First-principles data

Crystal & Space group & Case & measured & Theory & Result \\
\hline
trigonal Si$_8$C$_7$Ge & P3m1 & at 2 GPa & - & rev-vdW-DF2 & length of lattice vector a 3.055 Å; c lattice constant 23.21 Å; ρ 3.376 g/cm3; nearest-neighbor distance averaged over all atoms 1.916 Å; distance from germanium to the closest atom in its first coordination shell 2.490 Å; distance from Ge to its farthest first-shell neighbor 2.490 Å \\
tetragonal TiZnGa$_2$ & P4/mmm & +1% uniaxial strain parallel to [001] & - & PBE & length of lattice vector a 3.963 Å; c lattice constant 3.926 Å; ρ 6.807 g/cm3; nearest-neighbor distance averaged over all atoms 2.789 Å; distance from titanium to the closest atom in its first coordination shell 2.789 Å; distance from Ti to its farthest first-shell neighbor 2.802 Å \\
monoclinic GeSi$_3$O$_8$ & C2 & -1.5% uniaxial strain parallel to [010] & - & PBEsol & length of lattice vector a 7.126 Å; lattice parameter b 7.003 Å; c lattice constant 7.005 Å; ρ 2.706 g/cm3; nearest-neighbor distance averaged over all atoms 1.634 Å; distance from germanium to the closest atom in its first coordination shell 1.741 Å \\
orthorhombic Ta$_3$VO$_{10}$ & Amm2 & under biaxial strain of +0.8% in the (001) plane & - & r2SCAN & length of lattice vector a 7.054 Å; lattice parameter b 7.083 Å; c lattice constant 9.202 Å; ρ 5.445 g/cm3; nearest-neighbor distance averaged over all atoms 1.815 Å; distance from tantalum to the closest atom in its first coordination shell 1.848 Å \\
hexagonal Eu$_2$Co$_3$Ni$_9$As$_7$ & P$\bar{6}$ & - & - & PBE+U & length of lattice vector a 9.462 Å; c lattice constant 3.824 Å \\
TaMoS$_4$ & - & 2D form, +1% in-plane uniaxial strain perpendicular to the shortest lattice vector & - & PBEsol & length of lattice vector a 3.224 Å; lattice parameter b 5.663 Å; nearest-neighbor distance averaged over all atoms 2.416 Å; thickness excluding van der Waals radii 3.106 Å; distance from sulfur to the closest atom in its first coordination shell 2.409 Å; distance from S to its farthest first-shell neighbor 2.458 Å \\
tetragonal Pd$_4$S & P$\bar{4}$2$_1$c & - & a = 5.115, c = 5.59 Å (tetragonal, Pd4Se type), density = 10.27 g/cm³ (single crystal, 298 K) & r2SCAN & length of lattice vector a 5.154 Å; c lattice constant 5.626 Å; ρ 10.17 g/cm3; nearest-neighbor distance averaged over all atoms 2.343 Å \\
rhombohedral La$_4$Ti$_3$O$_{12}$ & R$\bar{3}$ & under biaxial strain of -0.75% in the (0001) plane & unstrained La4Ti3O12 (12R, R-3): a = 5.551, c = 26.178 Å & PBEsol & length of lattice vector a 5.490 Å; c lattice constant 26.10 Å; ρ 6.515 g/cm3; nearest-neighbor distance averaged over all atoms 2.009 Å; distance from oxygen to the closest atom in its first coordination shell 1.860 Å; distance from O to its farthest first-shell neighbor 2.072 Å \\
orthorhombic TiNb & Cmmm & - & - & PBE & length of lattice vector a 3.268 Å; lattice parameter b 4.629 Å; c lattice constant 4.640 Å; ρ 6.660 g/cm3; nearest-neighbor distance averaged over all atoms 2.833 Å \\
orthorhombic Pb$_2$SnTiO$_6$ & Pmm2 & - & - & PBE & length of lattice vector a 4.034 Å; lattice parameter b 8.002 Å; c lattice constant 4.278 Å; ρ 8.140 g/cm3; nearest-neighbor distance averaged over all atoms 2.065 Å \\
tetragonal TiTaRu$_2$ & P4/mmm & +1% uniaxial strain parallel to [001] & - & PBE & length of lattice vector a 3.098 Å; c lattice constant 6.373 Å; ρ 11.70 g/cm3; nearest-neighbor distance averaged over all atoms 2.692 Å; distance from ruthenium to the closest atom in its first coordination shell 2.674 Å; distance from Ru to its farthest first-shell neighbor 3.305 Å \\
rhombohedral Sc$_2$Se$_2$Te & R3m & - & - & PBE+D3(BJ) & length of lattice vector a 3.880 Å; c lattice constant 28.38 Å; ρ 5.056 g/cm3; nearest-neighbor distance averaged over all atoms 2.727 Å; distance from tellurium to the closest atom in its first coordination shell 2.800 Å; distance from Te to its farthest first-shell neighbor 2.800 Å \\
monoclinic MnZnPI & Cm & under biaxial strain of +2.25% in the (010) plane & - & PBE & length of lattice vector a 7.211 Å; lattice parameter b 4.155 Å; c lattice constant 7.674 Å; ρ 4.225 g/cm3; nearest-neighbor distance averaged over all atoms 2.439 Å; distance from phosphorus to the closest atom in its first coordination shell 2.262 Å \\
monoclinic ScMn$_3$Ga$_7$ & C2 & - & - & PBE & length of lattice vector a 11.82 Å; lattice parameter b 8.269 Å; c lattice constant 7.731 Å; interaxial angle β in the conventional cell 110.5 deg \\
monoclinic Mg$_3$CdZn$_4$O$_8$ & Pm & -2% uniaxial strain parallel to [001] & - & PBEsol & length of lattice vector a 5.714 Å; lattice parameter b 3.267 Å; c lattice constant 10.65 Å; ρ 4.860 g/cm3; nearest-neighbor distance averaged over all atoms 1.973 Å; distance from magnesium to the closest atom in its first coordination shell 1.947 Å \\
tetragonal BaGd$_2$PdO$_5$ & P4/mbm & - & a = 6.608, c = 5.873 Å (diffraction) & PBE+U & length of lattice vector a 6.667 Å; c lattice constant 5.928 Å \\
monoclinic W$_4$Hf$_3$Si$_5$ & Cm & under biaxial strain of +0.75% in the (001) plane & - & PBE & length of lattice vector a 10.72 Å; lattice parameter b 4.474 Å; c lattice constant 8.481 Å; ρ 11.53 g/cm3; nearest-neighbor distance averaged over all atoms 2.544 Å; distance from hafnium to the closest atom in its first coordination shell 2.721 Å \\
orthorhombic MnFePtCo$_5$ & Pmmm & - & - & PBEsol & length of lattice vector a 3.529 Å; lattice parameter b 5.066 Å; c lattice constant 5.067 Å; ρ 11.01 g/cm3; nearest-neighbor distance averaged over all atoms 2.471 Å; distance from cobalt to the closest atom in its first coordination shell 2.434 Å \\
cubic Au$_3$Cd & Pm$\bar{3}$m & at 12 GPa & - & PBE & length of lattice vector a 4.098 Å; ρ 16.96 g/cm3; nearest-neighbor distance averaged over all atoms 2.898 Å; distance from cadmium to the closest atom in its first coordination shell 2.898 Å; distance from Cd to its farthest first-shell neighbor 2.898 Å; relative change in volume ΔV/V$_0$ -7.774 % \\
monoclinic LaLuTaNbO$_8$ & P2 & - & - & r2SCAN & length of lattice vector a 5.178 Å; lattice parameter b 5.583 Å; c lattice constant 5.371 Å; ρ 7.698 g/cm3; nearest-neighbor distance averaged over all atoms 1.985 Å; interaxial angle β in the conventional cell 96.12 deg \\
trigonal InGa$_5$N$_6$ & P3m1 & - & - & r2SCAN & length of lattice vector a 3.244 Å; c lattice constant 15.94 Å; ρ 6.260 g/cm3; nearest-neighbor distance averaged over all atoms 1.961 Å \\
HfTiSi2 & P21/m & +1% biaxial strain in the (100) plane & - & PBE & length of lattice vector a 5.121 Å; lattice parameter b 3.756 Å; c lattice constant 6.828 Å; ρ 7.145 g/cm3; nearest-neighbor distance averaged over all atoms 2.552 Å; distance from silicon to the closest atom in its first coordination shell 2.440 Å \\
trigonal Ge$_2$InGaTe$_5$ & P3m1 & at 2 GPa & - & rVV10 & length of lattice vector a 4.220 Å; c lattice constant 16.50 Å; ρ 6.316 g/cm3; nearest-neighbor distance averaged over all atoms 2.901 Å; distance from indium to the closest atom in its first coordination shell 2.915 Å; distance from In to its farthest first-shell neighbor 3.131 Å \\
tetragonal CaRuO$_3$ & I4/mcm & - & - & PBE & length of lattice vector a 5.435 Å; c lattice constant 7.936 Å; ρ 5.360 g/cm3; nearest-neighbor distance averaged over all atoms 2.076 Å \\